[r2SCAN+rVV10] Al4Be6Si8C11N4 (Cm): net magnetic moment = 0.0 μB per atom
[r2SCANh] potassium protactinium oxide KPaO3 (R-3c): static dielectric constant = 18
[r2SCAN+rVV10] HgAsO3 (P-31m): volume = 16 Å³ per atom
[an independent-particle absorption spectrum (r2SCAN+rVV10, shifted to HSE06's gap)] copper beryllium nitride CuBe4N3 (R-3m), gap: HSE06, wavelength: 589, thickness: 500: theoretical height of the onset of absorption above the band gap = 0.24 eV, refractive index at 589 nm = 2.91, birefringence at 589 nm = 0.468
[r2SCAN] intermetallic TiAu4 (I4/m): largest atomic moment = 0.57 μB, magnetisation = 0.00 T, size of the spin polarisation at Fermi level = 0.00 %, lead of parallel spins over the best other order = -13 meV per magnetic atom
[r2SCAN] GaSi4As (Imm2), temperature: 300: lattice thermal conductivity along c at 300 K by the Boltzmann equation in r2SCAN = 37.91 W/(m K)
[GW (G0W0@HSE06)] Ga2ZnGeP4 (I-4), start: HSE06: theoretical band gap = 1.9 eV
[r2SCAN] PdF2-type cobalt fluoride: largest atomic moment = 2.62 μB, magnetisation = 0.00 T, lead of parallel spins over the best other order = -24 meV per magnetic atom [observed: CoF2 (P42/mnm): ordered moment = 2.57 μB (for Co, at a low temperature)]
[r2SCAN] Mn3Si (trimanganese silicide) (I4/mmm): density = 6.66 g/cm³, energy above competing phases = -31 meV/atom, cohesive energy = 3.87 eV/atom, states at Fermi level = 0.40 per eV per atom [observed: Mn3Si (cubic, Fm-3m): density = 6.6 g/cm³ (theoretical density)]
[Eliashberg theory (on r2SCAN's linear response, with PBEsol's spin-orbit correction)] LuZrHgIn5 (P4/mmm), spin-orbit: if heavy: coherence length without defects in r2SCAN, with any correction for spin-orbit coupling = 683 nm, product of λ and the phonons' mean square energy = 75 meV²
[r2SCAN+DMFT at 600 K with a fixed double counting, paramagnetic, with an assumed rate for phonons] Fe9Te8 (Fm-3m), double counting: fixed, bands: r2scan, kelvin: 600: resistivity at 600 K by DMFT = 367 μΩ cm, paramagnet's Seebeck coefficient at 600 K by DMFT = -15 μV/K
[r2SCAN's bands fitted to HSE06's (with spin-orbit coupling)] mercury cadmium indium selenide HgCdIn4Se8 (F-43m), temperature: 600, bands: hse06, carriers: holes, doping: 19: band gap of the bands used, in HSE06 with spin-orbit coupling = 0.56 eV
[r2SCAN] LaLuB2O6 (P-1): volume = 11 Å³ per atom
[PBEsol] K8LiTe (P3m1): resistivity at 300 K = 12 μΩ cm
[r2SCAN+rVV10] niobium bismuth oxide Nb6Bi2O (P-4m2): formation energy = -0.4 eV per atom
[vdW-DF-cx] protactinium telluride PaTe (Cmcm): volume = 26 Å³ per atom
[HSE06+D3] indium aluminum bismuth antimonide InAl4Bi2Sb3 (C2): net magnetic moment = 0.0 μB per atom
[r2SCAN] MgCuSn (F-43m): resistivity at 300 K of a square wire 8 nm wide in r2SCAN = 16.8 μΩ cm
[r2SCAN with independent particles and HSE06's gap, at long wavelengths] AlIn2CuLi2Te6 (I-42d), gap: HSE06, wavelength: 248, thickness: 500: long-wave refractive index by independent particles = 2.66, long-wave birefringence by independent particles = 0.008
[a photodiode's simulation (drift-diffusion, with HSE06's gap and AMSET on r2SCAN's bands)] PSe (P21/c) (remark: for evenly absorbed light, since the calculation absorbs none): photodiode bandwidth = 7.83 GHz, saturation current density = 2166.7 A/cm²
[HSE06] Cs4CdIn2Si20 (P42/mmc): theoretical band gap = 1.0 eV
[r2SCAN] BeCaSiO4 (Cc): static dielectric constant = 8
[r2SCAN+U] sodium copper titanium oxide NaCu3Ti2O6 (C2/m) (remark: without LO-TO splitting): highest zone-center phonon frequency = 744 cm⁻¹
[HSE06] Chevrel-phase Mo3MgSe4 (P-1): theoretical least direct gap = 2.05 eV